- lithium orthotantalate in Pmn2_1, at p = 5 GPa: DFT (PBEsol) volume 10.0 Å^3/atom; vs expt.: Li3TaO4 (C2/c) at ambient pressure: volume 9.43 Å³/atom (293 K, diffraction)
- strontium telluride (SrTe3) in P-42_1m, at p = 2 GPa: GAM computed bandgap 0.76 eV
- intermetallic SmAgPb in P6_3mc, +1.5% [1-100]/[0001] shear strain: DFT (PBEsol) nearest-neighbor distance averaged over all atoms 2.974 Å, shortest Pb–X distance (X in the first shell) 2.852 Å, maximum first-shell bond length around lead 3.498 Å
- BNH5F in Cmc2_1: HSE06+D3 D_calc 1.250 g/cm³, nearest-neighbor distance averaged over all atoms 1.145 Å, cell length b 5.080 Å, cell length c 7.361 Å, mean distance between the F site and its first-shell neighbors 1.439 Å
- Sb4As2TeS3 in Cm, +1.6% strain along [010], no Poisson relaxation: HSE06+D3 computed Eg (direct) 0.673 eV, E_strained − E_unstrained 1.686 meV atom⁻¹, uniaxial stress σ (positive in tension) 1.386 GPa
- lanthanum platinum antimonide (La2PtSb2) in P6_3/mmc: DFT (PBEsol) computed bandgap 0.00 eV
- InGaS3 in P61, at 1.5 GPa: HSE06 hybrid DFT ΔV/V0 -4.382 %
- Ag6SbNbS8 in P-4m2: DFT (PBEsol) enthalpy of formation -0.20 eV atom⁻¹
- La6Sn3O2 in I4/mmm, +0.8% biaxial strain in the (001) plane: DFT (PBEsol) density of states within about 0.4 eV of the Fermi energy 0.580 states/eV per atom, E_strained − E_unstrained 1.372 meV atom⁻¹, mean in-plane normal stress in the tension-positive convention 0.967 GPa
- ZrTiAs2Se2 in C2/c: PET-OMAD-S (machine-learned potential) bulk modulus B0 94 GPa
- Cd4SSe3 in Pmm2: PBEsol+D3(BJ) (remark: doubtful: it includes the strain energy of another functional's geometry) enthalpy of formation -0.50 eV atom⁻¹
- ZnTe in P42/mnm, +3% shear strain between [110] and [001]: HSE06 hybrid DFT computed Eg (direct) 2.209 eV, median ħω of optical transitions 5.358 eV, E_strained − E_unstrained 1.602 meV atom⁻¹, shear stress τ 0.561 GPa; vs expt.: unstrained ZnTe (cubic, F-43m): band gap 2.26 eV (300 K)
- CoNiAl5 in R3m: PET-OMat-S (machine-learned potential) volume 14.1 Å^3/atom
- intermetallic V6AlGa in P-4m2, -1% equibiaxial strain in (001): DFT (PBEsol) lattice constant a 4.723 Å, cell length c 9.549 Å, D_calc 6.275 g/cm³, nearest-neighbor distance averaged over all atoms 2.414 Å, shortest V–X distance (X in the first shell) 2.310 Å, maximum first-shell bond length around vanadium 2.953 Å
- Al7P6Sb in Cm, +1.5% strain along [010], no Poisson relaxation: DSH computed Eg (direct) 1.485 eV
- intermetallic Ti2AuAg in I4/mmm: EAM (force field) lowest zone-center optical phonon frequency (negative if imaginary) 97.84 1/cm